Benchmark for C10H8Br2N2Pd (C2/c)

Volume. Measurements give 11.84 Å³/atom (150 K, diffraction). Calculations give 11.48 Å³/atom with r²SCAN+rVV10.